Benchmark for LiFeMoO4Cl (P21/m)

Volume. Calculations give 15.43 Å³/atom with r²SCAN+U, 15.44 Å³/atom with DFT-HSE06 and 15.1 Å³/atom with DFT-r2SCAN. In the lab it is 15.05 Å³/atom (diffraction).